Simulation summary

## Pd5Sn2(010) (Ibam), 12.5 Å film
HSE06 hybrid DFT results
remark: doubtful
density of states within about 0.2 eV of the Fermi level: 0.370 states/eV per atom

## Cs2CdSnCl6 (Fm-3m), Br_{Cl} defect, 1 in 18
r2SCAN meta-GGA results
substitution energy: 0.35 eV

## wurtzite GaAs, Mo_{Ga} defect, 1 in 18
SevenNet-l3i5 (machine-learned potential) results
substitution energy: 2.11 eV

## Ti4CrN4 (I4/m)
HSE06 hybrid DFT results
density of states within about 0.4 eV of the Fermi level: 0.336 states/eV per atom
spin polarisation near the Fermi level: -25.99 %
largest spin moment on one atom: 2.502 μB

## ScPt2Si2 (P4/nmm)
HSE06 hybrid DFT results
remark: doubtful: it includes the strain energy of another functional's geometry
energy of formation: -1.10 eV per atom

## Au4InSi (P-1)
AM05 results
density of states within about 0.4 eV of the Fermi level: 0.304 states/eV per atom

## V4AgTe8(001) (F-43m), 10.9 Å film
DFT-LDA results
remark: doubtful: it includes the strain energy of another functional's geometry
surface energy: 0.52 J/m²

## PtPd4Cu4(001) (I4/mmm), 3.7 Å film
HSEsol results
remark: doubtful: it includes the strain energy of another functional's geometry
surface energy: 1.77 J/m²

## ScHfAl4 (F-43m)
DFT (PBEsol) results
density of states within about 0.4 eV of the Fermi level: 0.410 states/eV per atom

## AgCu3Al6 (P3m1), Pd_{Cu} defect (site 1 of 3), 1 in 12
HSE06 hybrid DFT results
density of states within about 0.4 eV of the Fermi level: 0.229 states/eV per atom

## orthorhombic CsMnO4 (Pnma)
HSE06 hybrid DFT results
volume: 20.4 Å³ per atom
observed: volume = 19.32 Å³/atom (diffraction)

## La4LuScO9 (Cm), N_{O} defect (site 1 of 9), 1 in 18
HSE06 hybrid DFT results
calculated widest gap near the Fermi level: 2.501 eV
calculated gap between filled and empty levels: 2.501 eV
net spin moment of the cell: 1 μB
largest spin moment on one atom: 0.788 μB